Simulation summary

We ran PBEsol on BaNi2Ga2 in No. 139 and found that its room-temperature resistivity is 24.5 micro-ohm cm.
When Zr2HfC2N in No. 164 (lattice parameters set to Zr2NbC2N values) is calculated with PBEsol, the room-temperature resistivity is 9.7 micro-ohm cm.
When Mg2Zr2Au2AgZn in No. 115 is calculated with PBEsol, the room-temperature resistivity is 20.8 micro-ohm cm.
When YRh2Sn in No. 139 is calculated with PBEsol, the room-temperature resistivity is 15.2 micro-ohm cm.
We ran r²SCAN on TiNiSi4 in P4/mmm (+1.6% biaxial strain in the (100) plane) and found that its room-temperature resistivity is 16.8 micro-ohm cm.
We ran r²SCAN on Cu2Zn3 in No. 164 (lattice parameters set to Cu2Al3 values) and found that its room-temperature resistivity is 9.8 micro-ohm cm. Experiment gives unstrained Cu0.4Zn0.6 (alloy, γ, I-43m) a resistivity of 12 μΩ cm (298 K, approximate, read from composition curve).
We ran r²SCAN on AgCu2 in No. 194 and found that its room-temperature resistivity is 2.8 micro-ohm cm.
We ran r²SCAN on CaPdLiZn in No. 160 and found that its room-temperature resistivity is 21.9 micro-ohm cm.
We ran r²SCAN on ZrNi4Ag in No. 216 (+2.4% biaxial (001) strain at constant perpendicular cell length) and found that its room-temperature resistivity is 14.2 micro-ohm cm.
We ran r²SCAN on PtPd6Cu in Fm-3m and found that its room-temperature resistivity is 10.0 micro-ohm cm.
We ran r²SCAN on Mo in Im-3m (+1.6% biaxial strain in the (110) plane) and found that its room-temperature resistivity is 5.9 micro-ohm cm. In the lab, unstrained Mo (Im-3m) shows a resistivity of 5.17 μΩ cm (273 K).
When TaHfInC in No. 164 is calculated with PBEsol, the room-temperature resistivity is 35.4 micro-ohm cm.
When YZrAl6 in No. 187 is calculated with r²SCAN (remark: doubtful), the room-temperature resistivity is 55.6 micro-ohm cm.
When Hf4AsGeN2 in No. 187 is calculated with PBEsol, the room-temperature resistivity is 18.3 micro-ohm cm.
When NbCd3 in Pm-3m (on the lattice of NbIr3) is calculated with PBEsol, the room-temperature resistivity is 5.3 micro-ohm cm.
We ran PBEsol on Sr2MgIn3 in No. 8 and found that its room-temperature resistivity is 44.8 micro-ohm cm.
When ordered Ti0.5Hf0.5Ga3 in No. 123 is calculated with PBEsol, the room-temperature resistivity is 18.0 micro-ohm cm.
When LaInAlGe2 in No. 156 (lattice parameters set to SrInAlGe2 values) is calculated with r²SCAN, the room-temperature resistivity is 56.5 micro-ohm cm.
When ordered ScTe0.5S0.5 in No. 194 is calculated with PBEsol, the room-temperature resistivity is 28.4 micro-ohm cm.
We ran r²SCAN on Ca2Mg3Al in No. 166 and found that its room-temperature resistivity is 15.0 micro-ohm cm.
We ran PBEsol on Sc2AlSi2 in Immm and found that its room-temperature resistivity is 19.3 micro-ohm cm.
We ran r²SCAN on LaZn4Ag2 in I4/mmm and found that its room-temperature resistivity is 21.0 micro-ohm cm.
We ran r²SCAN on Ta4Mo in No. 166 and found that its room-temperature resistivity is 19.5 micro-ohm cm.
When barium in No. 229 (+3% (001) biaxial strain) is calculated with r²SCAN, the room-temperature resistivity is 26.6 micro-ohm cm. In experiments on unstrained Ba (bcc, Im-3m), the resistivity is 34 μΩ cm (300 K).
We ran r²SCAN on NiCu5 in P-6m2 and found that its room-temperature resistivity is 2.9 micro-ohm cm.
We ran PBEsol on Zr2InC MAX phase in P63/mmc and found that its room-temperature resistivity is 14.6 micro-ohm cm.
We ran PBEsol on rock-salt NbC in Fm-3m (+1% biaxial strain in the (110) plane) and found that its room-temperature resistivity is 19.6 micro-ohm cm. In the lab, unstrained NbC (Fm-3m) shows a resistivity of 35 μΩ cm (295 K, handbook value).
When Ta2HfW3 in Cmmm (on the lattice of Ta2NbW3) is calculated with PBEsol, the room-temperature resistivity is 12.9 micro-ohm cm.
We ran PBEsol on Ta2Nb3C2N3 in No. 187 and found that its room-temperature resistivity is 28.9 micro-ohm cm.
We ran r²SCAN on ZrW2Si6 in C222 (remark: doubtful) and found that its room-temperature resistivity is 61.4 micro-ohm cm.
We ran PBEsol on ordered NbW0.25Mo0.75 in No. 123 and found that its room-temperature resistivity is 4.5 micro-ohm cm.
When C54 titanium disilicide in No. 70 ([001] axis strained uniaxially by +2.4%) is calculated with r²SCAN, the room-temperature resistivity is 12.0 micro-ohm cm. In the lab, unstrained TiSi2 (C54, Fddd) shows a resistivity of 15 μΩ cm (approximate).